- hexagonal ordered Ba0.5Sr0.5MnO3 in #187, +1.2% [1-100] uniaxial strain: r2SCAN (remark: not the ground state) net magnetic moment μ 0.60 μB/atom
- orthorhombic CoNiCu in #44: r2SCAN net magnetic moment μ 0.85 μB/atom
- trigonal magnesium arsenide, +1% (10-10) biaxial strain: PBEsol (remark: doubtful: the k-points may have missed a band edge, or a crossing of bands) calculated band gap 0.84 eV [experimental value: unstrained Mg3As2 (cubic, Ia-3): band gap 2.6 eV]
- C15 ZrCr2: PBEsol atomic volume 14.6 Å3/atom [experimental value: volume 15.65 Å³/atom (diffraction)]